{"compound": "tetragonal zinc selenide", "space_group": "#129", "method": "MACE-MPA-0+D3(BJ) (machine-learned potential)", "C44 [GPa]": 15.53}
{"compound": "tetragonal Al2PtRh(110)", "space_group": "#123", "system": "11.0 Å thick film", "method": "DFT (LDA)", "E_surf [J m-2]": 1.61}
{"compound": "monoclinic InCsSe3(100)", "space_group": "#14", "system": "8.0 Å thick film", "method": "DFT (LDA)", "computed smallest direct gap [eV]": 1.663}
{"compound": "diamond-cubic germanium", "method": "DFT-PBE", "mean atomic volume [Å3/atom]": 24.0, "measured": "volume = 22.63 Å³/atom (298 K, diffraction)"}
{"compound": "R-phase bismuth ferrite", "system": "neutral bismuth-on-iron antisite, 30-site supercell", "method": "DFT-PBE", "net μ_spin per cell [μB]": 5, "largest local magnetic moment (spin contribution) [μB]": 3.535}
{"compound": "orthorhombic cerium tritelluride", "space_group": "#63", "system": "two-dimensional (2D) nanosheet, number of layers: 2", "method": "PBE+D3(BJ)", "net spin moment [Bohr magnetons per atom]": 0.18}
{"compound": "hexagonal Os4ScLu", "space_group": "#186", "method": "DFT-PBE", "mean atomic volume [Å3/atom]": 17.0}
{"compound": "rhombohedral VTaC2(11-20)", "space_group": "#166", "system": "9.2 Å thick film", "method": "BLYP", "electron work function [eV]": 3.59}
{"compound": "In6PAs5", "space_group": "P3m1", "system": "neutral In vacancy (site 1 of 6), 36-atom cell", "method": "DFT-PBEsol", "mean radial shift ⟨Δr⟩ of the defect's first neighbours (negative if inward) [Å]": -0.231, "maximum change in position of a host atom [Å]": 0.556}
{"compound": "rhombohedral AlInSe3", "space_group": "#155", "method": "DFT-PBE", "remark": "doubtful", "C44 [GPa]": 19.32, "Poisson's ratio (Hill)": 0.337, "polycrystalline P-wave velocity [km s⁻¹]": 4.255, "vt (polycrystal) [km s⁻¹]": 2.111, "Debye temperature (elastic) [K]": 245.1}
{"compound": "monoclinic SnSi4Ge5", "space_group": "#8", "system": "neutral silicon-on-germanium antisite (site 3 of 5), 30-atom supercell, elemental reference states", "method": "BLYP", "remark": "doubtful: it includes the strain energy of another functional's geometry", "E_f [eV]": -0.17}
{"compound": "orthorhombic VTiSi4", "space_group": "#22", "method": "DFT-PBE", "formation enthalpy [eV/atom]": -0.50}